Computed values

Task: estimate the DFT (LDA) result for NbReS2Te2 (Pmn21) (-1.2% biaxial strain in the (001) plane).
Answer: atomic volume 20.6 Å³/atom

As measured, unstrained AgAlTe2 (I-42d) has a volume of 29.31 Å³/atom (diffraction).
Task: estimate the DFT-PBE result for chalcopyrite AgAlTe2 (ε_biax = +1.5% in the (001) plane).
Answer: atomic volume 31.7 Å³/atom

Q: What does SevenNet-l3i5+D3(BJ) (machine-learned potential) give for InGaS2 (P-6m2) (-3% uniaxial strain along [0001])?
A: The atomic volume is 23.6 Å³/atom.

Q: What does PBEsol+D3(BJ) give for cubic perovskite BiAlO3 (Pm-3m) (at 8 GPa)?
A: The atomic volume is 10.1 Å³/atom.